{"formula": "SiC (silicon carbide)", "sg": "No. 44", "experiment": "SiC (51-layer polytype, R3m): volume 10.34 Å³/atom (diffraction)", "xc": "PBE", "volume [Å3/atom]": 11.4}
{"formula": "fcc iridium", "sg": "No. 225", "experiment": "volume 14.15 Å³/atom (diffraction)", "xc": "PBE", "volume [Å3/atom]": 14.5}